DFT results

Sr3ReH7 in P63/mmc, uniaxial strain ∥ [0001]: +1.5% by DFT (PBEsol) => harmonic mean of the directional hole effective masses 2.281 mₑ, ΔE vs. the undeformed cell 0.736 meV atom⁻¹, axial stress under uniaxial loading (tensile positive) 1.347 GPa
Ba3V2MoO9 in P1 by PBE+U => formation energy per atom -2.81 eV/atom
NaLaZr2O6 in Fm-3m by r2SCAN meta-GGA (remark: doubtful: it includes the strain energy of another functional's geometry) => relative energy vs. the Amm2 polymorph 97.99 meV atom⁻¹
Co5Ag2Cu in P3m1, -0.75% (0001) biaxial strain by EAM (force field) => ΔE vs. the undeformed cell 1.194 meV atom⁻¹, ⟨σ_∥⟩ (tension positive) -2.007 GPa
perovskite lanthanum scandium oxide, -1% (001) biaxial strain by DFT (PBEsol) => calculated lowest direct bandgap 3.897 eV; vs measured: unstrained LaScO3 (Pnma): band gap 6.0 eV (onset of optical conductivity)
TiTaNbN3 in Imm2 by r2SCAN meta-GGA => formation energy per atom -1.41 eV/atom
Nb5MoN6 in P-6m2, +0.8% (0001) biaxial strain by DFT (PBEsol) => electronic density of states near the Fermi level (within about 0.4 eV) 0.196 states/eV per atom, ΔE vs. the undeformed cell 2.933 meV atom⁻¹, ⟨σ_∥⟩ (tension positive) 5.906 GPa
B2 YRh in Pm-3m, -2.25% uniaxial strain along [001], other dimensions held by DFT (PBEsol) => mean NN distance 2.907 angstrom, shortest Y–neighbor distance in the first coordination shell 2.907 angstrom, distance from Y to its farthest first-shell neighbor 2.907 angstrom
In2TeS in Fdd2 by PET-MAD-S 1.6 (machine-learned potential) => B_0 25 GPa
B20 cobalt monosilicide in P213, at 4 GPa by r2SCAN meta-GGA => unit-cell edge length a 4.360 angstrom, density ρ 6.972 g/cm3, mean NN distance 2.284 angstrom, shortest Co–neighbor distance in the first coordination shell 2.284 angstrom, distance from Co to its farthest first-shell neighbor 2.683 angstrom, volume strain ε_V -1.548 %; vs measured: CoSi (FeSi type (B20), P213) at ambient pressure: a = 4.447 Å (X-ray diffraction); CoSi (P213) at ambient pressure: density 6.58 g/cm³
Sn3Se2Te in Immm by WC => volume 28.7 A^3/atom
SrIr2 in Fd-3m, uniaxial strain ∥ [111]: -2.4% by PET-OMat-S (machine-learned potential) => volume 19.3 A^3/atom
Sc2In3AlN6 in Fmmm, ordered Fmmm structure with 67% unlike-atom pairs by PET-MAD-S 1.6 (machine-learned potential) => volume 11.5 A^3/atom
TiS2 in P63/mmc, -0.5% uniaxial strain along [0001] by rVV10 => average lateral strain 0.038 %
LaGe2SbTe5 in P3m1, same cell size and shape as YGe2SbTe5 by HSEsol => calculated band gap E_g 0.82 eV
TiMoSi4 in Amm2, +2% (001) biaxial strain by DFT (PBE) => volume 14.4 A^3/atom
γ-molybdenum monocarbide, uniaxial strain ∥ [0001]: +0.5% by DFT (PBE) => lowest ω_opt(Γ) (< 0 if imaginary) 506.0 1/cm
CoCu in R-3m by DFT-LDA (remark: doubtful: it includes the strain energy of another functional's geometry) => relative energy vs. the P2/m polymorph 5.74 meV atom⁻¹
Cd2GeSiO6 in R3 by DFT (PBEsol) (remark: without LO-TO splitting) => top zone-centre optical mode 716 1/cm
VTaN2 in P-3m1 by r2SCAN meta-GGA => electronic density of states near the Fermi level (within about 0.2 eV) 0.395 states/eV per atom, mean Fermi speed 2.941 10⁵ m/s
wurtzite AlP in P63mc, on the lattice of GaP by DFT (PBE) (remark: without LO-TO splitting) => top zone-centre optical mode 427 1/cm
AuSn8Sb in C222, (010)-plane biaxial strain: +1.5%, cell clamped out of plane by vdW-DF-cx => electronic density of states near the Fermi level (within about 0.2 eV) 0.488 states/eV per atom
α-tin(II) oxide in P4/nmm, (001)-plane biaxial strain: -3.6%, cell clamped out of plane by PBE+D3 => electronic density of states near the Fermi level (within about 0.2 eV) 0.070 states/eV per atom, ΔE vs. the undeformed cell 26.11 meV atom⁻¹, ⟨σ_∥⟩ (tension positive) -6.698 GPa
Zr6TiGeO16 in C2, -1.2% biaxial strain in the (001) plane by SevenNet-l3i5+D3(BJ) (machine-learned potential) => volume 11.2 A^3/atom